| crystal | space group | theory | result | measured |
|---|---|---|---|---|
| C$_{4}$H$_{6}$CuO$_{5}$ | Pmn2$_{1}$, #31 | r2SCAN+rVV10 | Cu local moment 0.69 Bohr magnetons | - |
| FePt$_{2}$ | C2/m, #12 | r²SCAN | Fe local moment 3.32 Bohr magnetons | - |
| Sc$_{2}$Mg$_{5}$Zr | I4/mmm, #139 | r²SCAN | Sc local moment 0.33 Bohr magnetons; Zr local moment -0.08 Bohr magnetons | - |
| BaCuInF7 | C2/c | r2SCAN+U | Cu local moment 0.79 Bohr magnetons | - |
| VSeBr | C2/m | r2SCAN+rVV10 | V local moment 1.85 Bohr magnetons; Se local moment -0.13 Bohr magnetons; Br local moment -0.03 Bohr magnetons | - |
| Cu2VBr6 | C2/c | r2SCAN+U+rVV10 | Cu local moment -0.30 Bohr magnetons; V local moment 1.85 Bohr magnetons | - |
| Pd3PtAu | P21/c | r²SCAN | Pt local moment 0.43 Bohr magnetons; Au local moment 0.05 Bohr magnetons | - |
| BaNi(SeO3)2 | C2/c | r2SCAN+U | Ni local moment 1.65 Bohr magnetons | - |
| LiMnIn4Se8 | R3m | r2SCAN+rVV10 | Mn local moment 3.97 Bohr magnetons | - |
| V$_{3}$CrRh | C2/m, #12 | r²SCAN | Cr local moment 1.47 Bohr magnetons | - |
| Y6NiSb2 | P-62m | r2SCAN+rVV10 | Ni local moment 0.22 Bohr magnetons | - |
| CsCoScCl6 | C2 | r2SCAN+U+rVV10 | Co local moment 2.68 Bohr magnetons | - |
| YSc$_{2}$In | I-4m2, #119 | r²SCAN | Y local moment 0.33 Bohr magnetons; In local moment -0.04 Bohr magnetons | - |
| CrP$_{4}$O$_{12}$ | C2/c, #15 | r2SCAN+U | Cr local moment 2.02 Bohr magnetons | - |
| GdY7O12 | I212121 | r²SCAN | Gd local moment 6.85 Bohr magnetons | - |
| Fe$_{2}$Pd$_{3}$Cu | P4/mmm, #123 | r²SCAN | Fe local moment 3.31 Bohr magnetons | - |
| Eu$_{2}$ZnO$_{2}$BrCl | I4mm, #107 | r²SCAN | O local moment -0.04 Bohr magnetons | - |
| D019 Fe$_{3}$Ga | - | r²SCAN | Fe local moment 2.61 Bohr magnetons; Ga local moment -0.15 Bohr magnetons | Fe3Ga (Fm-3m): ordered moment 2.5 μB (for Fe) |
| ScPuO3 | Pnma | r²SCAN | Pu local moment 4.36 Bohr magnetons | - |
| ScVGe | P4/nmm | r²SCAN | Sc local moment 0.24 Bohr magnetons; V local moment 0.14 Bohr magnetons | - |
| K$_{2}$BaNpS$_{4}$ | P2/m, #10 | r2SCAN+rVV10 | Np local moment 2.95 Bohr magnetons | - |
| CoNi$_{3}$ | P4/nmm, #129 | r²SCAN | Co local moment 1.97 Bohr magnetons | CoNi3 (alloy, Fm-3m): ordered moment 1.9 μB (for Co, neutron diffuse scattering) |
| EuLuCuS$_{3}$ | Cmcm, #63 | r²SCAN | Eu local moment 6.84 Bohr magnetons | - |
| VMn$_{4}$Co$_{10}$Si$_{5}$ | R-3m, #166 | r²SCAN | V local moment 0.21 Bohr magnetons | - |
| ScHf3Zn8 | P3m1 | r²SCAN | Sc local moment 0.48 Bohr magnetons | - |
| KOsSbO$_{6}$ | Imma, #74 | r²SCAN | Os local moment 0.85 Bohr magnetons | - |
| Mn$_{2}$Fe$_{4}$GeSi | P-4m2, #115 | r²SCAN | Mn local moment 2.91 Bohr magnetons; Ge local moment -0.12 Bohr magnetons; Si local moment -0.13 Bohr magnetons | - |
| SrPuV$_{2}$O$_{8}$ | I-4m2, #119 | r²SCAN | Pu local moment 3.60 Bohr magnetons | - |
| SrAuGe | P63/mmc | r²SCAN | Au local moment 0.04 Bohr magnetons; Ge local moment 0.08 Bohr magnetons | - |
| AgMgCrCl$_{6}$ | P-31c, #163 | r2SCAN+U | Cr local moment 2.76 Bohr magnetons | - |
| LiMnFeF$_{6}$ | P321, #150 | r2SCAN+U | Mn local moment 4.21 Bohr magnetons; Fe local moment -4.06 Bohr magnetons | - |
| Ca$_{2}$NiO$_{3}$Br | P4/nmm, #129 | r2SCAN+U+rVV10 | Ni local moment 1.08 Bohr magnetons | - |